First-principles data

compound, space group, system, theory, remark, result, experiment
In6Se5S, Cm, "sheet, 2 layers", LDA, doubtful, ionization energy 5.8 eV, -
4H-stannic sulfide, P63mc, "ultrathin sheet, 4 layers thick", PBE+D3(BJ), -, hole mass (harmonic mean over directions) 2.014 m_e, -
RbKCl2, R-3m, -, PET-OMat-S+D3(BJ) (machine-learned potential), -, volume 33 Å³/atom, -
θ-tantalum(III) nitride, -, "oxygen on the nitrogen site (O_N), 1/18 substitution", PBE, -, density of states within about 0.4 eV of the Fermi level 0.076 states/eV per atom, -
InGa5N6, Cm, "oxygen on the nitrogen site (O_N) (site 1 of 6), 1/18 substitution", PBE, -, theoretical widest gap near the Fermi level 0.984 eV; theoretical gap between filled and empty levels 0.000 eV, -
ordered Sn0.5Ge0.25Si0.25(11-20) surface, R3m, 4.3 Å thick hydrogen-passivated film, HSEsol, -, ionization energy 5.4 eV, -
TiSi3C4, P3m1, "(11-20) surface, 6.3 Å film", HSE06, -, electron affinity 3.6 eV, -
B2 RuTi, Pm-3m, -, PBE, -, energy of formation -0.7 eV/atom, formation enthalpy = -154 kJ/mol (calorimetry)